Calculations on Zn₃Cd₅S₄Se₂Te₂ in Cm with GGA-PBEsol yield an energy of mixing from Cd4S2SeTe and Zn4S2SeTe in the Pm structure of 7.388 meV/atom.
Calculations on a Sb dopant on a S site in 2H-MoSSe in P6₃mc (1/8 substitution) with r2SCAN+D3(BJ) yield a lattice constant a of 3.260 Å, a lattice constant c of 12.65 Å, a mean distance from the doped site to its 3 nearest neighbours of 2.714 Å and a change in volume per atom of 1.640 %.
Calculations on SnGeSi₁₀ in Pm with MACE-MPA-0 (machine-learned potential) yield a volume of 22 Å³ per atom.
Calculations on GeSnO₄ in Cmmm with GGA-PBE yield a calculated widest gap near the Fermi level of 0.669 eV and a calculated gap between filled and empty levels of 0.669 eV.
With PET-MAD-S 1.6 (machine-learned potential), we obtain for SrHfRu₄Si₄ in C2/m a bulk modulus of 151 GPa.
With GGA-PBEsol, we obtain for PtNiGe₂(010) surface in Pmc2₁ (17.9 Å slab) a mean distance to the nearest neighbour of 2.392 Å, a distance between the film's outermost nuclei of 16.45 Å and a shortest distance between two atoms of 2.362 Å.
Calculations on AuCuSn₂(11-20) surface in P312 (11.0 Å slab) with r2SCAN meta-GGA yield a work function of 4.4 eV.
With MS2, we obtain for a two-dimensional crystal of SnGeHf₂O₆ (remark: doubtful) an electron affinity of 2.8 eV.
Calculations on CSi₃(11-20) surface in R3m (6.7 Å slab) with GGA-PBE yield a work function of 4.7 eV.
Measurements on Al0.5In0.5P (alloy, F-43m) find a smallest direct gap of 2.69 eV (film, 5 K). Calculations on InAlP₂ in Cm with HSE06@PBE yield a calculated band gap of 2.3 eV.
With GGA-PBE, we obtain for a neutral Cu interstitial defect in TaMoS₂Se₂ in P-6m2 (vs. pure elements, 24 atoms/cell) (remark: doubtful: it includes the strain energy of another functional's geometry) a formation energy of 0.4 eV.
Calculations on BiSb₃Se₂Te₄ in Cm with PET-OMat-S+D3(BJ) (machine-learned potential) (remark: without LO-TO splitting) yield a highest zone-center phonon frequency of 175 cm⁻¹.
With BLYP, we obtain for Pb₂RuTaO₆ in P4/mmm a density of states within about 0.4 eV of the Fermi level of 0.295 states/eV per atom, a spin polarisation near the Fermi level of -29.76 % and a largest spin moment on one atom of 0.618 μB.
Calculations on TiWMoReS₈ in Pmm2 with revPBE yield a density of states within about 0.4 eV of the Fermi level of 0.181 states/eV per atom.
With GGA-PBEsol, we obtain for a Zn dopant on an In site in Ti₂InN in P6₃/mmc (12.5% Zn doping) a density of states within about 0.4 eV of the Fermi level of 0.492 states/eV per atom.
In the lab, ZrC (Fm-3m) shows a work function of 3.8 eV. With GGA-PBE, we obtain for rock-salt ZrC(110) surface in Fm-3m (10.0 Å slab) a work function of 3.2 eV.